Simulation summary

[PET-OMat-S (machine-learned potential)] C49 TiSi2 (Cmcm): volume = 14.4 Å³/atom; vs experiment: TiSi2 (Fddd): volume 14.14 Å³/atom (diffraction)
[PBE] TlSe (P63/mmc), started as NiAs type: volume = 28.2 Å³/atom; vs experiment: TlSe (I4/mcm): volume 28.02 Å³/atom (diffraction)
[MEAM (force field)] Co2Ni5Al7 (P2/m), -1.2% biaxial strain in the (010) plane: volume = 11.8 Å³/atom
[PBE+D3(BJ)] In2AlP3 (I-4m2): volume = 23.9 Å³/atom
[PBE] HfCo3C2 (P6/mmm): volume = 9.8 Å³/atom
[PBE+U] KFeSi2O6 (C2/c): volume = 11.9 Å³/atom
[SevenNet-0 (machine-learned potential)] PbSn2C3 (P3m1), -3% uniaxial strain along [0001]: volume = 16.8 Å³/atom
[SevenNet-0 (machine-learned potential)] Li4YTaO6 (C2), +1.6% uniaxial strain along [100]: volume = 10.6 Å³/atom